With DD-RSH-CAM with spin-orbit coupling, we obtain for BeS2Zn in R3m, #160 a calculated E_g of 4.49 eV.
With HSE06 hybrid DFT, we obtain for Li5AlO4 in Pmmn a calculated E_g of 6.78 eV.
Calculations on Ga2Se5 in C2/m, #12 with r2SCAN meta-GGA yield a calculated E_g of 1.48 eV.
With DD-r²SCANH with spin-orbit coupling, we obtain for ordered Mg0.5Zn0.5S in P-4m2, #115 a calculated E_g of 4.63 eV.
Calculations on Eu3N4O9Si6 in P3, #143 with r2SCAN meta-GGA yield a calculated E_g of 0.33 eV.
With DD-r²SCANH, we obtain for O5Sc2Ti in Pnma, #62 a calculated E_g of 4.39 eV.
With HSE06 hybrid DFT, we obtain for La4Si3 in I-43d, #220 a calculated E_g of 0.00 eV.
With an optimally tuned hybrid with spin-orbit coupling, we obtain for ordered Mg0.5Cd0.5O in R-3m, #166 a calculated E_g of 3.56 eV.
With HSE06 hybrid DFT, we obtain for GdGaCl in P-3m1 a calculated E_g of 0.08 eV.
Calculations on BiSiTe3 in P-31m, #162 with HSE06 hybrid DFT yield a calculated E_g of 1.18 eV. In experiments on BiSiTe3 (R-3), the band gap is 0.25 eV (infrared absorption edge).
With r²SCANh, we obtain for yttrium gallium garnet (Ga5O12Y3) a calculated E_g of 5.22 eV. In experiments on Ga5O12Y3 (Ia-3d), the band gap is 6.6 eV (garnet, 298 K).
Calculations on CuNa2P in Cmcm, #63 with r2SCAN meta-GGA yield a calculated E_g of 0.84 eV.